DFT results

BaLu2Zr (space group P-6m2) was studied in PET-MAD-S 1.6 (machine-learned potential), where its formation energy equals 0.20 eV per atom. Within WC, W3Mo5 (space group Cmm2) (+1.2% uniaxial strain along [100]) is found to have a calculated band gap of 0.00 eV. Within PBE+D3(BJ), rock-salt AgCl ((111)-plane biaxial strain: -1%) is found to have a calculated smallest direct gap of 3.225 eV. As measured, unstrained AgCl (Fm-3m) has a smallest direct gap of 5.15 eV. Within DFT (PBE), ZB GaAs ((110)-plane biaxial strain: -1%) (remark: doubtful: it includes the strain energy of another functional's geometry) is found to have an energy relative to the unstrained cell of 8.387 meV/atom. BaAg2TiSe4 (space group I222) (-1% biaxial strain in the (001) plane) was studied in PET-MAD-S 1.6 (machine-learned potential), where its energy relative to the unstrained cell equals 1.019 meV/atom and its mean in-plane stress, positive in tension equals -0.584 GPa. Within DFT (PBEsol), Tl3AsS3 (space group R3m) (-2% biaxial strain in the (11-20) plane) is found to have a volume of 25.4 Å³ per atom. Experimentally, unstrained Tl3AsS3 (R3m) has a volume of 26.41 Å³/atom (diffraction). SiZrCN (space group P4/mmm) was studied in DFT (PBE), where its volume equals 11.2 Å³ per atom. Within rev-vdW-DF2, the tin copper oxide SnCuO₂ (space group No. 129) is found to have a formation energy of -0.99 eV per atom. Within DFT (PBE), Co3O4 (space group Fd-3m) (at 4.5 GPa) is found to have a lattice constant a of 8.039 Å, a density of 6.158 g/cm³, a mean distance to the nearest neighbour of 1.913 Å, a shortest distance from Co to its first shell of neighbours of 1.912 Å, a longest distance from Co to its first shell of neighbours of 1.916 Å and a change in volume of -2.035 %. In the lab, Co3O4 (H1_1 (spinel type), Fd-3m) at ambient pressure shows a = 8.09 Å (diffraction). In the lab, Co3O4 (cubic, Fd-3m) at ambient pressure shows a density of 6.07 g/cm³ (298 K). Within DFT (r2SCAN), CsZnAs₃O₆ (space group No. 146) is found to have a mean electron effective mass of 0.91 electron masses. Within WC, VWN2 (space group Pmm2) (+1.6% biaxial strain in the (001) plane) is found to have a density of states within about 0.2 eV of the Fermi level of 0.481 states/eV per atom. Within PBE+D3(BJ), In₂Ga₂P₃Sb (space group No. 35) (remark: doubtful: it includes the strain energy of another functional's geometry) is found to have a formation energy of -0.18 eV per atom. Within DFT (PBEsol), L11 PtCu is found to have a volume of 13.4 Å³ per atom. wurtzite AlAs (space group P63mc) was studied in DFT (LDA), where its volume equals 22.3 Å³ per atom. Experiment gives AlAs (F-43m) a volume of 22.67 Å³/atom (diffraction). ordered PbSe₀.₂Te₀.₈ (space group No. 166) was studied in hybrid DFT (HSE06), where its calculated smallest direct gap equals 1.003 eV. Within SevenNet-l3i5 (machine-learned potential), Na2ZnS2 (space group P21/c) is found to have a formation energy of -1.00 eV per atom. Within DFT (r2SCAN), intermetallic Pd₃Au₃Sn₂ (space group No. 25) ((001)-plane biaxial strain: -2.4%) is found to have a density of states within about 0.2 eV of the Fermi level of 0.392 states/eV per atom, an energy relative to the unstrained cell of 5.464 meV/atom and a mean in-plane stress, positive in tension of -1.815 GPa. Within vdW-DF2, ordered Ge₀.₅Sn₀.₅O (space group No. 99) (remark: doubtful) is found to have a mean electron effective mass of 0.61 electron masses. the ruthenium niobium oxide RuNbO₄ (space group No. 65) (uniaxial [100] strain of +1.6%) was studied in MACE-MPA-0 (machine-learned potential), where its volume equals 11.8 Å³ per atom. HfSiO₄ (space group No. 216) was studied in hybrid DFT (HSE06), where its calculated smallest direct gap equals 7.345 eV. the potassium antimonide KSb₂ (space group No. 12) was studied in DFT (r2SCAN), where its density equals 4.189 g/cm³, its mean distance to the nearest neighbour equals 3.100 Å, its lattice constant a equals 9.595 Å, its lattice constant b equals 4.160 Å, its lattice constant c equals 5.673 Å and its β of the conventional cell equals 98.31 °. Al₃B₃N₅P (space group No. 156) was studied in rev-vdW-DF2, where its lattice constant a equals 2.981 Å, its lattice constant c equals 20.68 Å, its density equals 2.236 g/cm³ and its mean distance to the nearest neighbour equals 1.723 Å. Within DFT (PBE), layered LiCoO2 (space group R-3m) (+1% biaxial strain in the (0001) plane) is found to have a calculated band gap of 0.98 eV. Within DFT (PBEsol), ZrNb3Si4 (space group Pmm2) is found to have a density of states within about 0.2 eV of the Fermi level of 0.476 states/eV per atom.